DFT results

HSE06 predicts that SnCa₂O₂S₂ in No. 12 has a calculated minimum direct band gap of 3.42 eV, a calculated fundamental gap including spin–orbit effects of 3.41 eV and a calculated spin-orbit-corrected direct band-gap energy of 3.42 eV. HSE06 gives C₁₄H₁₂Br₂N₈O₄Pd in No. 2 a calculated minimum direct band gap of 2.72 eV and a calculated fundamental gap including spin–orbit effects of 2.66 eV. HSE06 gives VPuPaO₆ in No. 163 a calculated minimum direct band gap of 1.41 eV. r2SCAN+rVV10 predicts that C₂₆H₄₆Si₂ in No. 2 has a calculated minimum direct band gap of 5.33 eV. r2SCAN gives La₂WO₁₀Te₂ in No. 15 a calculated minimum direct band gap of 3.94 eV and a calculated fundamental gap including spin–orbit effects of 3.86 eV. HSE06 predicts that Pu₃AgTl₂O₁₂ in No. 12 has a calculated minimum direct band gap of 1.94 eV. HSE06 gives CrV3Se6 in R3 a calculated minimum direct band gap of 0.23 eV. HSE06 predicts that Rb₂TeF₈ in No. 44 has a calculated minimum direct band gap of 5.19 eV, a calculated fundamental gap including spin–orbit effects of 5.20 eV and a calculated spin-orbit-corrected direct band-gap energy of 5.20 eV. HSE06 gives nalipoite (Li₂NaPO₄) a calculated minimum direct band gap of 7.25 eV and a calculated fundamental gap including spin–orbit effects of 7.24 eV. r2SCAN gives Ti₅Na₄O₁₂ in No. 12 a calculated minimum direct band gap of 3.43 eV. HSE06 gives FrMgPO₄·6H₂O in No. 216 a calculated minimum direct band gap of 6.31 eV, a calculated fundamental gap including spin–orbit effects of 6.29 eV and a calculated spin-orbit-corrected direct band-gap energy of 6.31 eV. HSE06 gives Ge2As2O7 in P-1 a calculated minimum direct band gap of 5.28 eV and a calculated fundamental gap including spin–orbit effects of 5.25 eV. HSE06 predicts that V₅Tl₂O₁₃ in No. 107 has a calculated minimum direct band gap of 2.59 eV and a calculated fundamental gap including spin–orbit effects of 2.56 eV. HSE06 gives strontium tellurate in No. 60 a calculated minimum direct band gap of 4.34 eV, a calculated fundamental gap including spin–orbit effects of 4.33 eV and a calculated spin-orbit-corrected direct band-gap energy of 4.34 eV. HSE06 gives Al₆Ca₄O₁₂S in No. 217 a calculated minimum direct band gap of 4.96 eV and a calculated fundamental gap including spin–orbit effects of 4.94 eV. r2SCAN+U predicts that cobalt gallate in No. 91 has a calculated minimum direct band gap of 2.07 eV. HSE06 gives lanthanum tungsten nitride in No. 26 a calculated minimum direct band gap of 1.94 eV, a calculated fundamental gap including spin–orbit effects of 1.15 eV and a calculated spin-orbit-corrected direct band-gap energy of 1.92 eV. When LaWN3 (R3c) is measured, the smallest direct gap is 2.2 eV (powder) and the band gap is 1.2 eV (powder). HSE06 gives AgYOS in No. 166 a calculated minimum direct band gap of 2.08 eV and a calculated fundamental gap including spin–orbit effects of 2.05 eV. HSE06 gives NiK₂Te₂ in No. 71 a calculated minimum direct band gap of 2.24 eV, a calculated fundamental gap including spin–orbit effects of 1.15 eV and a calculated spin-orbit-corrected direct band-gap energy of 2.19 eV. HSE06 gives NbGaBaO₅ in No. 15 a calculated minimum direct band gap of 4.51 eV and a calculated fundamental gap including spin–orbit effects of 4.43 eV. HSE06 gives KNa2CuO2 in I4mm a calculated minimum direct band gap of 3.72 eV and a calculated fundamental gap including spin–orbit effects of 3.24 eV. HSE06 predicts that NaLiCaBr4 in Imma has a calculated minimum direct band gap of 5.78 eV, a calculated fundamental gap including spin–orbit effects of 5.65 eV and a calculated spin-orbit-corrected direct band-gap energy of 5.65 eV. HSE06 gives Mn2Nb3VO12 in Pc a calculated minimum direct band gap of 2.21 eV. r2SCAN+U predicts that NpCa₂O₅ in No. 15 has a calculated minimum direct band gap of 2.76 eV and a calculated fundamental gap including spin–orbit effects of 2.28 eV.